r²SCAN gives LiGaSi2O6 (space group Cc) a formation energy per atom of -2.7 eV per atom. r²SCAN+rVV10 predicts that the sodium titanium sulfide Na₄TiS₄ (space group I-42m) has a formation energy per atom of -1.4 eV per atom. r²SCAN predicts that Cs₂NaSbF₆ (space group Fm-3m) has a calculated Eg of 4.6 eV. Experimentally, Ni2TaGa (Fm-3m) has a volume of 13.05 Å³/atom (diffraction). r²SCAN predicts that Heusler Ni₂TaGa has a volume of 13 Å3/atom. r²SCAN gives the scandium zirconium nickel silicide ScZrNiSi₂ (space group C2/m) a net magnetic moment μ of 0.0 μB/atom. r²SCAN predicts that Mg₂Ni₆BH (space group P6₃mc) has a volume of 10 Å3/atom. r²SCAN predicts that the manganese iron sulfide Mn₂Fe₆S₁₁ (space group C2) has a volume of 21 Å3/atom. r²SCAN gives Ce3Si (space group Pm-3m) a maximum on-site magnetic moment of 1.00 μ_B, a magnetic polarization J of 0.42 T, an abs((N_↑ − N_↓)/(N_↑ + N_↓)) at EF of 25 % and an energy by which FM order is favored over the best competing order of 28 meV per magnetic atom.